Simulation summary

| Crystal | Symmetry | Case | Theory | Remark | Result | expt. |
|---|---|---|---|---|---|---|
| c-HfO2 | - | - | r²SCAN | - | V/N 11 Å^3/atom | volume 11.15 Å³/atom (diffraction) |
| K2TiO3 | Cmcm | - | HSE06 | - | calculated minimum direct band gap 5.28 eV; D_calc 3.02 g cm⁻³; E_hull (compound itself excluded from the hull) -33 meV per atom | density 3.1 g/cm³ (orthorhombic, 298 K) |
| InSn2Te3 | P-3m1 | - | HSE06, intrinsic part, bands filled at 300 K | - | intrinsic spin Hall conductivity calculated with HSE06 44 ħ/e S/cm; unconventional spin Hall conductivity (HSE06, spin polarisation along the spin flow) 12 ħ/e S/cm | - |
| Bi2O2Te | I4/mmm | - | HSE06 | - | calculated minimum direct band gap 1.66 eV | - |
| SrCdZn2S4 | I-42m | - | Boltzmann equation in r2SCAN | - | wave-like tunneling fraction of the lattice thermal conductivity at 300 K from the Boltzmann transport equation with r2SCAN 8.25 %; ratio of largest to smallest principal lattice thermal conductivity at 300 K from the phonon Boltzmann equation at the r²SCAN level 1.63; κ_lat along the lowest-conductivity axis (T = 300 K, r²SCAN) 1.49 W m-1 K-1; mean fractional phonon linewidth at T = 300 K from r²SCAN Boltzmann transport calculations 2.92 %; orientation-averaged phonon thermal conductivity at 300 K from r²SCAN Boltzmann transport calculations 2.11 W m-1 K-1 | - |
| MgAl2Si2O8 | P-1 | - | r2SCAN+rVV10 | - | enthalpy of formation -3.2 eV/atom | - |
| YZr2Sn | Fm-3m | - | r²SCAN | - | D_calc 6.90 g cm⁻³; E_hull (compound itself excluded from the hull) 425 meV per atom; atomization energy per atom 4.81 eV/atom; DOS at EF 1.07 per eV per atom | - |
| Hf2NiGe | P21/m | - | r²SCAN | - | enthalpy of formation -0.7 eV/atom | - |
| ScSe5 | Cmcm | - | r2SCAN+D4 | - | B0 27 GPa | - |
| Mn2Ti3O8 | C2/m | - | r2SCAN+U | without LO-TO splitting | highest phonon wavenumber at q = 0 (without LO–TO splitting) 691 cm-1 | - |
| tetragonal SrHfO3 | - | - | TASK | - | calculated direct–fundamental bandgap difference (TASK) 0.06 eV | - |
| PtB | R-3m | - | r2SCAN+D4 | - | B0 213 GPa | - |
| Ti2Rh6B | Fm-3m | - | r²SCAN | - | lowest principal value of ρe-ph at 300 K from r2SCAN with any correction for spin-orbit interaction 17.63 μΩ-cm | - |
| Ba2Cd6Ge3 | P-62m | - | r2SCAN with the coupling to phonons | - | Sommerfeld constant from r2SCAN with any spin-orbit coupling correction included 9.62 mJ/(mol K²) | - |
| Pa2ZnAl3 | P6_3/mmc | - | r²SCAN | - | modulus of rigidity 72 GPa; elastic modulus (E) 173 GPa | - |
| Hf5Ru3 | P4/mmm | (001) surface plane | r²SCAN | - | surface formation energy 2.0 J/m^2 | - |
| GdVO4 | I41/amd | - | r²SCAN | - | B0 134 GPa | bulk modulus 114.6 GPa (powder, ultrasonic measurements) |
| BaTe3O8 | C2/c | - | HSE06 | - | calculated energy gap 4.2 eV | - |
| CoGeS | P2_1/c | - | r²SCAN | - | modulus of rigidity 103 GPa; elastic modulus (E) 247 GPa | - |
| NaDyPb6 | P4/mmm | - | r²SCAN | 4f moments left out | net magnetic moment μ 0.0 μ_B/atom | - |
| Zr2MnFe3 | R-3m | - | r2SCAN+DMFT at 600 K with a fixed double counting, paramagnetic, from the conductivity under 0.5 eV | - | plasma energy from the DMFT conductivity integrated up to 0.5 eV 4.24 eV | - |
| ZnCN2 | I-42d | temperature: 600, bands: hse06, doping: 19 | Boltzmann transport at a constant relaxation time (r2SCAN's bands fitted to HSE06's, with spin-orbit coupling) | - | CRTA Seebeck coefficient α at nh = 10¹⁹ cm⁻³ and T = 600 K 579 μV/K; m*_cond (10¹⁹ holes/cm³, 600 K) 2.25 m_e; Nv*K* for 10¹⁹ holes/cm³ at T = 600 K 2.8; (S²σ)_max for hole doping (CRTA, τ = 10 fs, T = 600 K) 41.9 μW/(cm K²); maximum p-type power factor along the best axis at 600 K (τ = 10 fs) 85.5 μW/(cm K²); p-type power factor anisotropy at 600 K (best-axis peak over worst-axis value at the same doping) 4.2 | - |
| Ca2BiScO6 | P21/c | (11-1) surface | r²SCAN | - | surface formation energy 1.3 J/m^2 | - |
| NbNiSi2 | P4/nmm | - | r²SCAN | - | modulus of rigidity 124 GPa; elastic modulus (E) 304 GPa | - |
| MgBe2Te3 | Cmc2_1 | - | r²SCAN | - | D_calc 4.53 g cm⁻³; E_hull (compound itself excluded from the hull) 34 meV per atom; atomization energy per atom 3.32 eV/atom | - |
| LiGaSi | F-43m | - | r²SCAN | - | κ_lat along the a axis at 300 K from the phonon Boltzmann equation in r2SCAN 11.38 W m-1 K-1; κ_lat,b (300 K, BTE, r2SCAN) 11.38 W m-1 K-1; lattice thermal conductivity along the c axis at 300 K (BTE, r2SCAN) 11.38 W m-1 K-1; MFP below which phonons contribute 50% of κ_lat at 300 K (r²SCAN, BTE) 78.7 nm; Tr(κL)/3 of the isotopically pure material at 300 K (BTE, r2SCAN functional) 11.80 W m-1 K-1; proportion of heat-carrying phonon scattering due to four-phonon interactions in an r2SCAN BTE calculation at 300 K 14.8 % | - |
| ZrNb2Al4 | I4/mmm | - | r²SCAN | - | net magnetic moment μ 0.0 μ_B/atom | - |
| Cs12S3I5 | P-62m | - | r2SCAN+rVV10 | - | net magnetic moment μ 0.0 μ_B/atom | - |
| double perovskite Ca2NiWO6 | - | (011) surface plane | r2SCAN+U | - | surface formation energy 1.3 J/m^2 | - |
| Li2Ni5O9 | P1 | - | r²SCAN | - | V/N 9 Å^3/atom | - |
| SrCo2In9 | P6/mmm | - | PBEsol | - | V/N 23 Å^3/atom | - |
| RbLuZnSe3 | Cmcm | (041) surface plane | r²SCAN | - | surface formation energy 0.4 J/m^2 | - |